DFT results

K₂MgGeTe₄ (space group I-42m) by WC -> E_form -0.69 eV/atom
Cd2ICl3 (space group Cm) by rVV10 -> bulk modulus B_0 21 GPa
Cd₈S₂Te₅Se (space group P1) by GGA-PBEsol -> E_form -0.46 eV/atom
alpha-V2O5 (space group Pmmn), +0.5% biaxial strain in the (001) plane by GGA-PBEsol -> V/N 12.7 Å³ per atom; vs experimental value: unstrained V2O5 (Pmmn): volume = 12.91 Å³/atom (diffraction)
ordered Ga₂Te₁.₅Se₁.₅ (space group P1), external pressure of 6 GPa by GGA-PBEsol (remark: doubtful) -> static k value 15.6
RbInF₂Cl₂ (space group P4/mmm) by r²SCAN -> V/N 24.4 Å³ per atom
Mg₂PtO₄ (space group Pbam) by revM11 -> calculated band gap E_g 9.64 eV
half-Heusler NbRuSb, (001) in-plane biaxial strain of -2.4% by PBEsol on HSE06 bands+SOC -> directionally averaged hole mobility at 300 K 122.5 cm² V⁻¹ s⁻¹, average μ_h in the strain plane at 300 K 101.9 cm² V⁻¹ s⁻¹, hole drift mobility perpendicular to the plane of strain (T = 300 K) 163.8 cm² V⁻¹ s⁻¹
ordered Sc₀.₆In₀.₄N (space group C2/m) by r²SCAN (remark: without LO-TO splitting) -> highest optical phonon frequency at Γ 594 cm^-1
IF3 (space group Cmc21), at 4 GPa by DSH -> calculated band gap E_g 4.17 eV
HfGeO4 (space group I41/a), +1.2% biaxial strain in the (001) plane by GGA-PBEsol -> V/N 10.4 Å³ per atom; vs experimental value: unstrained HfGeO4 (I41/a): volume = 10.34 Å³/atom (diffraction)
MgGa₂Se₄ (magnesium gallium selenide) (space group R-3m), constrained to the MgAl₂Se₄ lattice by HSE06+D3 -> mean nearest-neighbour distance 2.403 Å, mean Ga-site bond distance (CN = 4) 2.437 Å